Calculated properties

cubic double perovskite barium zinc tungstate | r²SCAN | volume: 13.4 Å³/atom; vs experiment: volume 13.37 Å³/atom (diffraction)
BaCrSe₃ [P1̄] | r²SCAN+rVV10 | volume: 27.3 Å³/atom
Bi5Cu4S10 [C2/m] | PBE | volume: 22.5 Å³/atom; vs experiment: volume 22.17 Å³/atom (diffraction)
RbSbF₆ (rubidium hexafluoroantimonate) [P6₃mc] | PBE | volume: 33.4 Å³/atom
NaB2F7 [Pc] | r²SCAN | volume: 13.9 Å³/atom
MnBr₂ (manganese(II) bromide) [I4̄2d] | r²SCAN+U+rVV10 | volume: 30.8 Å³/atom
TaI₅ (tantalum pentaiodide) [C2/m] | r²SCAN+rVV10 | volume: 38.8 Å³/atom
Fe(OH)Cl [Cmc2₁] | r²SCAN | volume: 13.1 Å³/atom